{"compound": "Ba2OBr2", "space_group": "Cmmm", "method": "PBE", "cell length a [Å]": 5.633, "length of lattice vector b [Å]": 14.87, "c [Å]": 3.750, "calculated density [g/cm³]": 4.763, "average nearest-neighbor distance [Å]": 2.936}
{"compound": "CsPd2F5", "space_group": "Imma", "system": "+2.25% biaxial strain in the (001) plane", "expt.": "CsPd2F5 (Imma): a = 6.473, b = 7.853, c = 10.718 Å (diffraction, on the paper's own axes)", "method": "PBE", "cell length a [Å]": 6.520, "length of lattice vector b [Å]": 8.280, "c [Å]": 11.13, "calculated density [g/cm³]": 4.873, "average nearest-neighbor distance [Å]": 2.216, "shortest center-to-vertex distance in the Cs coordination polyhedron [Å]": 3.189}
{"compound": "KBaSnBiO6", "space_group": "F-43m", "system": "12 GPa", "method": "PBE", "cell length a [Å]": 8.190, "calculated density [g/cm³]": 7.255, "average nearest-neighbor distance [Å]": 2.206, "average Sn-site bond length (6 nearest neighbors) [Å]": 2.028}
{"compound": "C15 ScNi2", "expt.": "a = 6.926 Å (C15 Cu2Mg type)", "method": "PBEsol", "cell length a [Å]": 6.813, "calculated density [g/cm³]": 6.820, "average nearest-neighbor distance [Å]": 2.547, "shortest center-to-vertex distance in the Ni coordination polyhedron [Å]": 2.409, "distance from nickel to the furthest atom in its first coordination sphere [Å]": 2.409}
{"compound": "NiVAs2", "space_group": "Pmn21", "system": "+0.8% uniaxial strain along [100]", "method": "PBEsol", "cell length a [Å]": 3.394, "length of lattice vector b [Å]": 5.525, "c [Å]": 6.132, "calculated density [g/cm³]": 7.494, "average nearest-neighbor distance [Å]": 2.394, "shortest center-to-vertex distance in the Ni coordination polyhedron [Å]": 2.402}
{"compound": "h-MgO", "space_group": "P63/mmc", "system": "+2.25% uniaxial strain along [0001]", "expt.": "unstrained MgO (periclase, cubic, Fm-3m): density 3.6 g/cm³", "method": "PBE", "cell length a [Å]": 3.498, "c [Å]": 4.326, "calculated density [g/cm³]": 2.921, "average nearest-neighbor distance [Å]": 2.019, "shortest center-to-vertex distance in the Mg coordination polyhedron [Å]": 2.019, "distance from magnesium to the furthest atom in its first coordination sphere [Å]": 2.163}
{"compound": "Pt3PdGeSi3", "space_group": "Pm", "method": "PBEsol", "cell length a [Å]": 5.617, "length of lattice vector b [Å]": 3.591, "c [Å]": 6.017, "calculated density [g/cm³]": 11.61, "average nearest-neighbor distance [Å]": 2.441, "lattice angle β of the conventional cell [degrees]": 90.12}
{"compound": "Hg2AsI", "space_group": "R3m", "method": "PBEsol", "cell length a [Å]": 4.501, "c [Å]": 22.86, "calculated density [g/cm³]": 7.490, "average nearest-neighbor distance [Å]": 2.675, "shortest center-to-vertex distance in the As coordination polyhedron [Å]": 2.531, "distance from arsenic to the furthest atom in its first coordination sphere [Å]": 2.601}
{"compound": "Ag7Cd", "space_group": "Cmmm", "method": "PBEsol", "cell length a [Å]": 5.746, "length of lattice vector b [Å]": 8.199, "c [Å]": 5.766, "calculated density [g/cm³]": 10.61, "average nearest-neighbor distance [Å]": 2.865, "shortest center-to-vertex distance in the Ag coordination polyhedron [Å]": 2.858}
{"compound": "LaMnCo", "space_group": "Imma", "system": "-3% biaxial strain parallel to (001)", "method": "PBE", "cell length a [Å]": 5.238, "length of lattice vector b [Å]": 5.270, "c [Å]": 7.373, "calculated density [g/cm³]": 8.249, "average nearest-neighbor distance [Å]": 2.754, "shortest center-to-vertex distance in the La coordination polyhedron [Å]": 3.028}
{"compound": "GaB3N3As", "space_group": "Cm", "method": "rev-vdW-DF2", "cell length a [Å]": 14.11, "length of lattice vector b [Å]": 2.851, "c [Å]": 5.093, "calculated density [g/cm³]": 3.745, "average nearest-neighbor distance [Å]": 1.571, "lattice angle β of the conventional cell [degrees]": 108.5}
{"compound": "BaV2Sb2O7", "space_group": "R32", "method": "PBE+U", "cell length a [Å]": 5.704, "c [Å]": 25.13}
{"compound": "Ti3Se2Te4", "space_group": "P3m1", "method": "PBE+D3(BJ)", "cell length a [Å]": 3.622, "c [Å]": 18.75, "calculated density [g/cm³]": 6.329, "average nearest-neighbor distance [Å]": 2.655}
{"compound": "PbCd3Se2Te2", "space_group": "Pm", "system": "-2.4% biaxial strain parallel to (010)", "method": "PBE", "cell length a [Å]": 7.642, "length of lattice vector b [Å]": 4.708, "c [Å]": 15.41, "calculated density [g/cm³]": 5.778, "average nearest-neighbor distance [Å]": 2.755, "shortest center-to-vertex distance in the Te coordination polyhedron [Å]": 2.797}
{"compound": "ordered Ge1.5Si1.5N4", "space_group": "Pm", "system": "-0.8% biaxial strain parallel to (010)", "method": "PBEsol", "cell length a [Å]": 7.759, "length of lattice vector b [Å]": 3.007, "c [Å]": 7.784, "calculated density [g/cm³]": 4.367, "average nearest-neighbor distance [Å]": 1.763, "shortest center-to-vertex distance in the Ge coordination polyhedron [Å]": 1.795}
{"compound": "MnRh3B2C2", "space_group": "P-6m2", "system": "under uniaxial strain of +2.4% in the [0001] direction", "method": "LDA", "cell length a [Å]": 3.135, "c [Å]": 8.784, "calculated density [g/cm³]": 9.094, "average nearest-neighbor distance [Å]": 1.967, "shortest center-to-vertex distance in the C coordination polyhedron [Å]": 1.554, "distance from carbon to the furthest atom in its first coordination sphere [Å]": 1.554}